scheelite-type CaMoO4: theory against experiment

C11: calculated: r²SCANh 155 GPa; vdW-DF2 133 GPa; LDA 166 GPa; BLYP 122 GPa; SCAN 144 GPa; PBE 129 GPa; revPBE 114 GPa; r²SCAN 151.5 GPa; revPBE+D3 137 GPa; PBE+D3 141 GPa; LAK 157 GPa; HSE06 141 GPa; vdW-DF3-opt1 153.1 GPa; PBEsol 144.5 GPa | lab: 143.92 GPa (single crystal); 144 GPa (single crystal, 293 K); 144.7 GPa (single crystal)
Highest zone-center phonon (calculated without LO-TO splitting): calculated: BLYP 847 cm⁻¹; revPBE+D3 871 cm⁻¹; PBE+U 863 cm⁻¹; PET-MAD-S 1.6 (machine-learned potential) 862.9 cm⁻¹; PBE0 928 cm⁻¹; PBEsol 878.8 cm⁻¹; r²SCAN 895 cm⁻¹; LDA 890 cm⁻¹; PBEsol, harmonic, on the crystal relaxed again in that 879 cm⁻¹; B3LYP 903 cm⁻¹; AM05 879 cm⁻¹; PBE 858.2 cm⁻¹; RPBE 855 cm⁻¹; HSE06 926.8 cm⁻¹ | lab: 877 cm⁻¹ (Raman spectroscopy)
Bulk modulus: calculated: r²SCAN0 87.3 GPa; PBE 72.6 GPa; rev-vdW-DF2 81.1 GPa; LDA 94.9 GPa; HSE06 77.7 GPa; HSE06+D3 86.3 GPa; BLYP 68.8 GPa; PET-OMAD-S (machine-learned potential) 81.14 GPa; PET-OMAD, Reuss's bound at 300 K, on a structure that the potential relaxed and DFT didn't 74.4 GPa; PBE0 78.5 GPa; r²SCANh 85.9 GPa; vdW-DF3-opt1 86.67 GPa; r²SCAN 85 GPa; AFQMC on the volume (with the RPA's size correction) 79.1 GPa | lab: 81.5 GPa (scheelite, 298 K, isothermal, K' fixed at 4, high-pressure X-ray diffraction)
Debye temperature: calculated: PBEsol 413.4 K; PET-OMat-S (machine-learned potential) 389.9 K; rVV10 431.8 K; PET-MAD-S 1.6 (machine-learned potential) 429.3 K; PET-OMAD-S (machine-learned potential) 405.7 K; vdW-DF3-opt1 428.1 K; vdW-DF-cx 427 K; r²SCAN 439.4 K | lab: 432.8 K (298 K, from elastic constants, Hill average from single-crystal elastic constants, ultrasonic pulse)
Transverse speed of sound: calculated: PET-MAD-S 1.6 (machine-learned potential) 3.035 km/s; PBEsol 2.905 km/s; vdW-DF-cx 3.017 km/s; rVV10 3.071 km/s; PET-OMAD-S (machine-learned potential) 2.847 km/s; vdW-DF3-opt1 3.005 km/s; r²SCAN 3.111 km/s; PET-OMat-S (machine-learned potential) 2.784 km/s | lab: 3.066 km/s (tetragonal, single crystal, 298 K, Hill average of single-crystal constants, adiabatic, ultrasonic pulse); 3.06 km/s (293 K, Hill average from single-crystal elastic constants)
C33: calculated: r²SCAN 133.6 GPa; SCAN 129 GPa; HSEsol 134 GPa; PBEsol 126.8 GPa; PBE+D3 121 GPa; revPBE 94.1 GPa; PBE 110 GPa; HSE06 120 GPa; BLYP 104 GPa; PET-MAD-S 1.6 (machine-learned potential) 128.5 GPa; vdW-DF3-opt1 133.1 GPa; rev-vdW-DF2 126 GPa; LDA 145 GPa; optB88-vdW 128 GPa | lab: 126.5 GPa (tetragonal, single crystal, 298 K); 126 GPa (single crystal, 293 K); 125.86 GPa (single crystal); 128.2 GPa (tetragonal, single crystal, 298 K)